- triclinic Ag3ScO3 (No. 2): r2SCAN meta-GGA average volume per atom 14.2 Å³ per atom
- trigonal Hg5W18O54 (No. 157): HSE06 hybrid DFT average volume per atom 14.2 Å³ per atom
- triclinic MnFe5B3 (No. 2): r2SCAN meta-GGA average volume per atom 9.3 Å³ per atom
- HfZr8Os3B12 (Pmm2): r2SCAN meta-GGA average volume per atom 12.1 Å³ per atom
- orthorhombic La2PdAgBi4 (No. 49): r²SCAN+rVV10 average volume per atom 27.4 Å³ per atom
- triclinic Sr3CuNbN4 (No. 2), NM calculation: r2SCAN meta-GGA average volume per atom 18.9 Å³ per atom
- monoclinic phosphorus pentoxide (P2O5) (No. 11): r²SCAN+rVV10 average volume per atom 11.7 Å³ per atom; vs experiment: P2O5 (Pnma): volume 11.69 Å³/atom (diffraction)
- orthorhombic Pt2TiSiS6 (No. 63): r²SCAN+rVV10 average volume per atom 19.0 Å³ per atom